Calculated properties

Calculations on ordered NiGe0.5Si0.5 (Pmc2_1, orthorhombic) with WC (remark: doubtful: it includes the strain energy of another functional's geometry) yield an E_form of -0.44 eV atom⁻¹.
With PET-MAD-S 1.6 (machine-learned potential), we obtain for ordered PbCd0.5Hg0.5Se2 (P3m1, trigonal) (remark: without LO-TO splitting) a maximum zone-center phonon frequency (no LO-TO splitting) of 178 1/cm.
Calculations on SrPtCuGa2 (P4/nmm) (+1.5% biaxial strain in the (001) plane, other dimensions held) with GGA-PBEsol (remark: doubtful) yield a DOS near E_F (about ±0.2 eV) of 0.501 states/eV per atom.
Calculations on C3H5Cl5NNb (Pna2_1, orthorhombic) with r2SCAN+rVV10 yield a calculated minimum direct band gap of 2.760 eV.
Calculations on Ir3Al5Rh (Imm2, orthorhombic) with GGA-PBEsol yield a DOS near E_F (about ±0.2 eV) of 0.411 states/eV per atom.
With PBEsol+DMFT, we obtain for Li3NiH6 (C2/m) a largest long-lived d-shell local moment in the paramagnetic state of 0.088 Bohr magnetons, a highest instantaneous on-site magnetic moment of the d electrons of 0.987 Bohr magnetons and a mass enhancement factor of 1.110.
With r²SCAN, we obtain for Ga2CoFe4 (R-3m, rhombohedral) a DOS near E_F (about ±0.2 eV) of 0.617 states/eV per atom, a spin polarization near E_F of -38.77 % and a maximum site-projected spin moment of 2.572 Bohr magnetons.
With LDA, we obtain for Ca2MnSbO6 (C2/m) (+2.4% shear strain between [001] and [010]) (remark: not the ground state) a total magnetic moment per atom of 0.40 μ_B/atom.
Calculations on Rh2CaO6 (P-31m, trigonal) (cell parameters taken from SrRh2O6) with GGA-PBEsol yield a calculated E_g of 0.00 eV.
Calculations on Sb2Te3 (I41md) with LDA (remark: doubtful: it includes the strain energy of another functional's geometry) yield an E_form of 0.13 eV atom⁻¹. In the lab, Sb2Te3 (rhombohedral, R-3m) shows a formation enthalpy of -56.5 kJ/mol (298 K).
Calculations on Al4Ni2PtCo (I4mm, tetragonal) with GGA-PBEsol yield a cell length a of 4.034 Å, a c of 12.11 Å, a ρ_calc of 8.080 g/cc and a mean nearest-neighbour distance of 2.482 Å.
With TM, we obtain for In3ScS6 (R-3, rhombohedral) an electron effective mass m* of 0.18 m0.
Calculations on ZrMnIrGe (F-43m) with MACE-MPA-0+D3(BJ) (machine-learned potential) (remark: without LO-TO splitting) yield a maximum zone-center phonon frequency (no LO-TO splitting) of 215 1/cm.
Calculations on Pd3Cr (I4/mmm, tetragonal) (ε_biax = -2.4% in the (001) plane, all other strains zero) with PBEsol+SOC yield a DOS near E_F (about ±0.2 eV) of 1.180 states/eV per atom, a maximum site-projected spin moment of 2.520 Bohr magnetons and a largest single-atom μ_orb (magnitude) of 0.028 Bohr magnetons.
With r²SCAN, we obtain for ordered In0.25Ga0.375Al0.375N (P3m1, trigonal) a hole conductivity effective mass (directional harmonic mean) of 0.715 m0.
Calculations on W5Ta2 (C2/m, monoclinic) (biaxial ε_∥ = +2%, (001) plane) with GGA-PBEsol yield a V/N of 16.5 Å³/atom.
Calculations on ordered Hf1.5Zr0.5SiTe (P3m1, trigonal) with r²SCAN yield a V/N of 21.7 Å³/atom.
With optPBE-vdW, we obtain for V2PdS6 (C2/m, monoclinic) (remark: doubtful: it includes the strain energy of another functional's geometry) an E_form of -0.73 eV atom⁻¹.
With GGA-PBEsol, we obtain for PbNi3 (Pm-3m, cubic) an E_form of 0.10 eV atom⁻¹.
With GGA-PBEsol, we obtain for RuCa2O4 (Cmce, orthorhombic) (at 16 gigapascals) (remark: doubtful) a V/N of 11.2 Å³/atom. Measurements on RuCa2O4 (Pbca) at ambient pressure find a volume of 12.69 Å³/atom (diffraction).
Calculations on wurtzite-stannite Cu2MgSiSe4 (biaxial ε_∥ = +3%, (010) plane) with HSE06 yield a calculated minimum direct band gap of 1.954 eV.
Calculations on Al4GaBP6 (Cm, monoclinic) (ε_[010] = +3%, uniaxial) with GGA-PBEsol yield a calculated E_g of 0.90 eV.
With MACE-MPA-0 (machine-learned potential), we obtain for La2Si2O7 (Fd-3m) a longitudinal wave velocity of the polycrystalline aggregate of 7.466 km s⁻¹, an isotropic aggregate V_S of 4.092 km s⁻¹ and a Debye temperature from elastic constants of 602.1 K.
Calculations on NaCaSbCl6 (P312) with GGA-PBEsol yield an electron effective mass m* of 1.13 m0.
With r2SCAN+rVV10, we obtain for ordered Ca0.5Ba0.5TiO3 (P4mm, tetragonal) (cell parameters taken from CaPbTi2O6) a calculated minimum direct band gap of 2.860 eV.
With r²SCAN, we obtain for ordered Hf0.5Zr0.5O2 (P-4m2, tetragonal) (biaxial ε_∥ = -1.2%, (001) plane) an electron effective mass m* of 0.93 m0.
With r²SCAN, we obtain for GaPt2Mg2 (Immm, orthorhombic) an E_form of -0.85 eV atom⁻¹.
Calculations on NiRh2Se6 (C2/m, monoclinic) with GGA-PBEsol yield an E_form of -0.40 eV atom⁻¹.
With GGA-PBEsol, we obtain for Pb2SrTe2Se (Immm, orthorhombic) an electron effective mass m* of 0.17 m0.
Calculations on Ni2PdFeN (P4/mmm, tetragonal) with GGA-PBEsol yield a DOS near E_F (about ±0.2 eV) of 0.873 states/eV per atom, a spin polarization near E_F of -44.92 % and a maximum site-projected spin moment of 2.693 Bohr magnetons.
Calculations on RbY2TlSe4 (P-6m2) with rSCAN yield an E_form of -1.82 eV atom⁻¹.
With optB86b-vdW, we obtain for rhombohedral Cr2Se3 (biaxial ε_∥ = -2%, (0001) plane) a calculated E_g of 0.00 eV.